Simulation summary

* ordered In₀.₇₅Al₀.₂₅N [No. 12], +2% [001] uniaxial strain: PET-OMAD-S (machine-learned potential) volume per atom 12 A^3/atom
* Ti3NbC4 [P-43m]: LDA density 4.615 g/cm3, mean nearest-neighbour distance 2.024 Å, a 4.678 Å, average Nb-site bond length (4 nearest neighbors) 2.038 Å
* Ba2BiTaO6 [Pmm2], +3% uniaxial strain along [001]: PET-MAD-S 1.6 (machine-learned potential) volume per atom 18 A^3/atom
* Si₂GeO₆ [No. 21]: revPBE formation energy from the elements -2.2 eV per atom
* Cu2SbI [P3m1]: PBE+D3(BJ) volume per atom 26 A^3/atom
* HfCo6Ge3Si3 [P-6m2], -0.75% uniaxial strain along [11-20]: MACE-MPA-0 (machine-learned potential) volume per atom 13 A^3/atom
* CrWN2 [P4/mmm]: PBEsol density 11.70 g/cm3, mean nearest-neighbour distance 2.086 Å, a 2.996 Å, c 4.173 Å, average W-site bond length (6 nearest neighbors) 2.108 Å
* ScCa₂BiO₆ [No. 123]: MACE-MPA-0 (machine-learned potential) volume per atom 14 A^3/atom
* WO3 [P4/nmm]: PET-MAD-S 1.6 (machine-learned potential) ΔE relative to Pbcm 6.04 meV/atom
* MnFePtNi [No. 47]: WC theoretical electronic band gap 0.0 eV
* NaSb [P21/c], -2.4% biaxial strain in the (100) plane: r2SCAN theoretical minimum direct band gap 0.825 eV; vs measured: unstrained NaSb (P21/c): band gap = 0.82 eV
* NbSSe, 2D form, +2% in-plane biaxial strain: PBEsol lowest optical phonon frequency at Γ (imaginary shown as negative) 152.6 cm⁻¹
* Zr₃CN₂ [No. 164], +2% biaxial strain parallel to (0001), zero out-of-plane strain: PBEsol DOS within ~0.2 eV of E_F 0.307 states/eV per atom, energy relative to the unstrained structure 17.43 meV/atom, average in-plane stress (tensile positive) 11.30 GPa
* In2Ga2PAs2Sb [Pmm2], -1.6% uniaxial strain along [001]: PBEsol a 4.212 Å, lattice parameter b 8.440 Å, c 5.844 Å, density 5.370 g/cm3, mean nearest-neighbour distance 2.501 Å, minimum first-shell distance around As 2.490 Å
* CoIrNi2Si4 [Pm]: TPSS DOS within ~0.2 eV of E_F 0.359 states/eV per atom
* ordered Ge₀.₅Si₀.₅O₂ [No. 20], with the lattice vectors of SnSiO₄: PBE theoretical electronic band gap 4.1 eV
* VTaGe₂Si₂ [No. 5]: PBEsol DOS within ~0.2 eV of E_F 0.480 states/eV per atom
* ZnSiO₃ [No. 12], +2% [010] uniaxial strain: PBE longest Si bond length in the first coordination shell 2.004 Å, average strain perpendicular to the loading direction -0.387 %
* LiI [Fm-3m]: PBEsol static ε_r 14; vs measured: static permittivity = 16.85
* wurtzite InP [No. 186], external pressure of 3 GPa: GFN1-xTB (tight binding) volume per atom 26 A^3/atom; vs measured: InP (F-43m) at ambient pressure: volume = 25.41 Å³/atom (diffraction)
* 2H-GaAs, -1.5% isotropic strain within the (0001) plane: MS2 energy relative to the unstrained structure 5.743 meV/atom, average in-plane stress (tensile positive) -2.744 GPa
* Pd3P2S8 [P-3m1], +3% uniaxial strain along [1-100]: PET-MAD-S 1.6+D3(BJ) (machine-learned potential) volume per atom 23 A^3/atom; vs measured: unstrained Pd3P2S8 (P-3m1): volume = 22.54 Å³/atom (diffraction)
* Sn₂Si₄C₅Ge [No. 6]: PBE minimum first-shell distance around C 1.879 Å, longest C bond length in the first coordination shell 2.222 Å
* ordered ScTa₀.₅Nb₀.₅O₄ [No. 3]: SevenNet-0 (machine-learned potential) formation energy from the elements -3.1 eV per atom
* PbSiGe₆ [No. 38], +1.6% [010] uniaxial strain: GFN1-xTB (tight binding) (remark: doubtful: the k-mesh, or the interpolation on it, may be too coarse) DOS within ~0.2 eV of E_F 0.065 states/eV per atom
* SnNb2O6 [R3]: PBEsol density 5.453 g/cm3, mean nearest-neighbour distance 1.953 Å, a 10.50 Å, c 11.50 Å, mean distance between the Sn site and its first-shell neighbors 2.651 Å
* Hf3Zr2N5 [R-3m], -1.5% uniaxial strain along [010]: LDA volume per atom 11 A^3/atom
* Sc2In3GaN6 [P4mm], +1.2% uniaxial strain along [001]: PET-OMAD-S (machine-learned potential) volume per atom 12 A^3/atom
* Ti₃V₂N₅ [No. 166]: TPSS (remark: doubtful) DOS within ~0.2 eV of E_F 0.503 states/eV per atom
* ordered Ba₀.₅Sr₀.₅ZrO₃ [No. 44]: BLYP volume per atom 15 A^3/atom
* cubic ZrO₂: r2SCAN a 5.092 Å, density 6.199 g/cm3, mean nearest-neighbour distance 2.205 Å; vs measured: a = 5.11 Å (cubic), density = 5.89 g/cm³ (cubic, single crystal, synthetic gem cubic zirconia)
* LuAlTa2O8 [P2]: PBE hole effective mass (harmonic mean over directions) 1.880 mₑ